Computed values

With HSE06, we obtain for ordered HgS0.2Se0.6Te0.2 (space group R3m, No. 160) a calculated band gap of 0.0 eV.
Calculations on Mg2SiO4 (space group I-42d, No. 122) with r²SCAN yield a volume of 11 Å³ per atom. When Mg2SiO4 (Pnma) is measured, the volume is 10.34 Å³/atom (diffraction).
Calculations on HfNbInC (hafnium niobium indium carbide) (space group P-3m1, No. 164) with SevenNet-l3i5 (machine-learned potential) yield an elastic constant C44 of 49.84 GPa, a Poisson's ratio (Hill average) of 0.316, a longitudinal speed of sound in a polycrystal of 4.577 km/s, a transverse speed of sound in a polycrystal of 2.373 km/s and an elastic Debye temperature of 307.6 K.
With SevenNet-0 (machine-learned potential), we obtain for MgHfIrIn intermetallic (space group F-43m, No. 216) a volume of 19 Å³ per atom.
With GGA-PBEsol, we obtain for HfAu5 intermetallic (space group P-62m, No. 189) a bulk modulus of 174 GPa.
With SG4, we obtain for CaAl2S4 (calcium aluminum sulfide) (space group I422, No. 97) a shear modulus (Hill average) of 26.57 GPa, a Young's modulus (Hill average) of 66.29 GPa, an elastic constant C11 of 61.83 GPa, an elastic constant C12 of 29.54 GPa and an elastic constant C13 of 20.53 GPa.
Calculations on eta-Ti3N2 (space group R-3m) (at 5 GPa) with GFN1-xTB (tight binding) (remark: without LO-TO splitting) yield a top optical phonon of 431 cm⁻¹.
With HSE06, we obtain for HgGa4P4Te (space group R3m) (-3.6% biaxial strain in the (0001) plane) a volume of 21 Å³ per atom.